Simulation summary

1. rhombohedral BiAlO3 (11-20) surface, 8.0 Å film: optB88-vdW CBM depth below vacuum 3.8 eV
2. wurtzite ZnSe (space group P63mc), (11-20) surface, 7.9 Å film: DFT-PBEsol surface energy per unit area 0.4 J m⁻² [observed: ZnSe (F-43m): surface energy = 0.6 J/m² ((110) face, fracture energy, fracture experiments)]
3. Fe3Pt3SbAs2 (space group P-62m): DFT-PBE formation energy per atom 0.1 eV per atom
4. In2CuIrSn2 (space group R-3m): MACE-MPA-0 (machine-learned potential) formation energy per atom -0.1 eV per atom
5. Ge2Sb4Se3Te5 (space group Cm), sheet, 1 layer: HSE06@PBE calculated smallest valence-to-conduction band gap at the same k-point 1.135 eV
6. graphite (C) (space group P6_3/mmc), freestanding sheet, 2 layers: rev-vdW-DF2 (remark: doubtful) E_vac − E_F 4.5 eV [observed: C (graphene, P63/mmc): work function = 4.39 eV (monolayer, threshold X-PEEM)]
7. GaVC2 (space group R3m), neutral vanadium-on-Ga antisite, 28-atom cell: DFT-PBE total magnetic moment per cell 0.004 Bohr magnetons, largest on-site spin moment 0.001 Bohr magnetons
8. GeSi11 (space group P3m1), neutral Si vacancy (site 10 of 11), 36-atom cell: rVV10 (remark: doubtful) total magnetic moment per cell 0.108 Bohr magnetons, largest on-site spin moment 0.021 Bohr magnetons
9. epsilon-InSe (space group P-6m2), under +2% of biaxial strain in the (0001) plane: PBE+D3(BJ) lattice parameter a 4.105 Å, length of lattice vector c 16.32 Å [observed: unstrained InSe (P-6m2): a = 4.005, c = 16.64 Å (X-ray diffraction)]
10. Ga4PAs3 (space group R3m), neutral Ga vacancy (site 2 of 4), under -0.5% of biaxial strain in the (0001) plane ({111} on the underlying cubic axes), 32-atom cell: DFT-PBE mean outward relaxation of the nearest neighbours around the defect -0.217 Å, maximum host-atom displacement Δr_max 0.270 Å
11. SnGeSe4 (space group P2/m): PBE+D3(BJ) (remark: doubtful) electronic DOS in a window of about ±0.2 eV centered on the Fermi energy 0.137 states/eV per atom
12. Mg2Cd2S3Se (space group Cmmm), Br substituting for Se, under -1% of biaxial strain in the (010) plane ({001} on the underlying tetragonal axes), 1 in 4: DFT-PBE lattice parameter a 7.623 Å, unit-cell parameter b 11.09 Å, length of lattice vector c 3.810 Å, average distance from the dopant site to its 6 nearest neighbors 2.881 Å, relative change in volume per atom 0.874 %
13. HfZrTiN3 (space group P3m1), neutral N vacancy (next to 3 Ti and 3 Zr), 24-atom cell: DFT-PBE electronic DOS in a window of about ±0.4 eV centered on the Fermi energy 0.378 states/eV per atom
14. B4 MgO (11-20) surface, 5.0 Å film: DFT-PBEsol (remark: doubtful: it includes the strain energy of another functional's geometry) surface energy per unit area 1.5 J m⁻² [observed: MgO (Fm-3m): mean surface energy = 1 J/m² (298 K)]
15. CeB6 (space group Pm-3m), La on the Ce site, 1 in 4: DFT-PBE lattice parameter a 4.126 Å, average distance from the dopant site to its 24 nearest neighbors 3.034 Å, relative change in volume per atom 0.731 %
16. Cu3Ni (space group Pm-3m): BLYP (remark: doubtful: it includes the strain energy of another functional's geometry) formation energy per atom 0.1 eV per atom
17. Zn2SSe (space group R3m), neutral Zn vacancy (next to 3 S and 1 Se), 28-atom cell: PBE+D3 total magnetic moment per cell 0.038 Bohr magnetons, largest on-site spin moment 0.009 Bohr magnetons
18. NbWSTe3 (space group P3m1), Sb on the Te site (site 3 of 3), 1 in 12: rev-vdW-DF2 substitutional energy 0.6 eV
19. LiAuSn2 (10-10) surface (space group P-3m1), 7.4 Å film: PET-OMAD-S (machine-learned potential) surface energy per unit area 0.6 J m⁻²
20. Al4PN2As (space group Amm2): DFT-PBE mean N–neighbor distance (4 nearest neighbors) 2.002 Å
21. ZnGeN2 (space group R-3m), neutral Ge-on-Zn antisite, 28-atom cell, from the pure elements: DFT-PBE E_form 1.2 eV
22. B2 FeAl (110) surface, 10.1 Å film: MS2 electronic DOS in a window of about ±0.2 eV centered on the Fermi energy 0.445 states/eV per atom, spin polarization around the Fermi energy -23.08 %, largest on-site spin moment 2.283 Bohr magnetons
23. HfSiO4 (space group Cmmm), neutral O vacancy (next to 1 Hf and 2 Si), 24-atom cell: HSE06@PBE calculated largest spacing between adjacent energy levels near the Fermi level 3.329 eV, calculated energy gap between occupied and unoccupied states 0.928 eV [observed: undoped HfSiO4 (amorphous): band gap = 6.0 eV]
24. CdCl2-type CoCl2, freestanding sheet, 4 layers: r2SCAN+rVV10 IP 6.9 eV
25. SrCu2O2 (space group I4_1/amd), N on the O site, 25% N: DFT-PBE (remark: doubtful) relative change in volume per atom 1.168 %
26. TaB (001) surface (space group Fm-3m), 11.5 Å film: DFT-PBE surface energy per unit area 2.2 J m⁻²
27. Pt4SSe7 (space group Pm), freestanding sheet, 2 layers: DFT (LDA) (remark: doubtful) IP 5.4 eV
28. WSSe (space group R3m), freestanding sheet, 1 layer: HSE06@PBE (remark: doubtful) CBM depth below vacuum 2.9 eV
29. MnFe2Co (110) surface (space group P4mm), 7.9 Å film: DFT-PBEsol electronic DOS in a window of about ±0.2 eV centered on the Fermi energy 1.204 states/eV per atom, spin polarization around the Fermi energy 12.31 %, largest on-site spin moment 2.818 Bohr magnetons
30. SiAs2O7 (space group P63/m): DFT-r2SCAN atomic volume 13 Å³ per atom
31. B20 CoSi (space group P213), (001) surface, 8.8 Å film: PW91 E_vac − E_F 4.6 eV [observed: CoSi (P213): work function = 4.87 eV (polycrystal)]
32. Ni, (0001)-oriented film, about 8 Å thick, with Pd for the outermost Ni: DFT (LDA) mean nearest-neighbor separation 2.410 Å, thickness t measured between outermost atomic centres 6.379 Å, nearest-neighbor distance between a substituted site and the rest of the film 2.617 Å